Calculated properties

Au$_{2}$B$_{3}$ [P6$_{3}$/mmc] | DFT (LDA) (remark: doubtful) | density of states N(E) averaged over approximately E$_{F}$ ± 0.2 eV: 0.303 states/eV per atom
MoSiC$_{2}$ [P3m1] | PET-OMat-S (machine-learned potential) | enthalpy of formation: 0.20 eV/atom
CeLaFe2Ge2 [P4mm] | MS2 | computed band gap E$_{g}$: 0.00 eV
Zn$_{4}$S$_{2}$SeTe [P3m1] | DFT-PBEsol | enthalpy of formation: -0.62 eV/atom
Y$_{2}$GeSiO$_{7}$ [Cm] | DFT-PBE (remark: doubtful: it includes the strain energy of another functional's geometry) | enthalpy of formation: -2.88 eV/atom
CsCdF2I [Pmmm, #47], (001) in-plane biaxial strain of -1% | PBE+D3(BJ) | electron effective mass: 0.35 m0
Nb$_{5}$B$_{6}$ [Cmmm] | DFT-r2SCAN | density of states N(E) averaged over approximately E$_{F}$ ± 0.4 eV: 0.268 states/eV per atom
CaCH$_{2}$O$_{3}$Cl [C2/m], (001)-plane biaxial strain: -2% | PET-MAD-S 1.6 (machine-learned potential) | volume: 11.6 Å^3/atom; vs measured: unstrained CaCH2O3Cl (C2/m): volume = 11.88 Å³/atom (diffraction)